Calculated properties

HfOs3B (Pm-3m)
functional: time-dependent r²SCAN
main peak of electron energy loss by TDDFT: 24.8 eV

Ba2Mg17 (R-3m), compare: elements
functional: PBEsol
volume in PBEsol: 26.06 Å³ per atom
formation energy in PBEsol: -0.068 eV per atom

Cs6CdC48 (Cmmm), wavelength: 633, thickness: 10
functional: PBEsol, for the best-conducting or the mean polarisation
energy of the lowest plasmon for the best-conducting or the mean polarisation: 2.19 eV

SnBrCl (Pnma)
functional: r²SCAN+rVV10
volume: 29.7 Å³/atom

Ga3S4 (Pnnm)
functional: r2SCAN
net moment: 0.00 μB/atom

Ca3Ni6RuB2 (R-3m)
functional: r²SCAN, for the best-conducting or the mean polarisation
energy of the lowest plasmon for the best-conducting or the mean polarisation: 9.63 eV

Zr2GeSiTe2 (P-4m2)
functional: r²SCAN+rVV10
energy of formation: -0.91 eV/atom

Cs2CrCl6 (I4/mmm)
functional: r²SCAN+rVV10
volume: 28.5 Å³/atom

Sc3ZnC (Pm-3m), wavelength: 633, thickness: 10
functional: r2SCAN
chroma C*: 12
share of sunlight that a flat surface absorbs: 56 %
transmittance of daylight through a film 10 nm thick: 27 %
width of the hyperbolic range of photon energy: 0.00 eV
contrast of the reflectance between polarisations at 633 nm: 0 points
mean absorption of a small sphere in water from 400 to 700 nm: 11.7 μm² per μm³

CaAlSiN3 (Cc)
functional: r2SCAN
volume: 11.7 Å³/atom

CdInTe2 (I-42m)
functional: r²SCAN+rVV10
density: 5.99 g/cm³
energy above competing phases: 154 meV/atom
cohesive energy: 2.57 eV/atom
states at Fermi level: 0.07 per eV per atom
experiment: CdInTe2 (tetragonal (β)): density = 5.41 g/cm³ (theoretical density from lattice parameters)

Zr2Te3Cl8 (C2)
functional: HSE06+D3
computed band gap: 1.67 eV

YRh2B2 (I4/mmm)
functional: PBEsol
phonon-limited resistivity at 300 K along the best direction: 16.51 μΩ cm
ratio of the highest to the lowest resistivity by direction: 1.26
resistivity at 300 K of a square wire 8 nm wide: 28.3 μΩ cm

Mn2Ga2S5 (P-3m1)
functional: HSE06
computed band gap: 1.49 eV
experiment: band gap = 1.58 eV (powder, diffuse reflectance)

SrRe2P2 (I4/mmm)
functional: r2SCAN
net moment: 0.00 μB/atom

Mg3Au2Bi (P4/mmm)
functional: r2SCAN
phonon-limited resistivity at 300 K along the best direction: 11.14 μΩ cm
ratio of the highest to the lowest resistivity by direction: 1.89
phonon-limited resistivity at 77 K by Ziman's formula in r2SCAN: 3.04 μΩ cm
rise of the phonon-limited resistivity with temperature at 300 K in r2SCAN: 0.34 % per K
Drude lifetime of the electrons at 300 K in r2SCAN: 6.2 fs
plasma energy in r2SCAN: 7.76 eV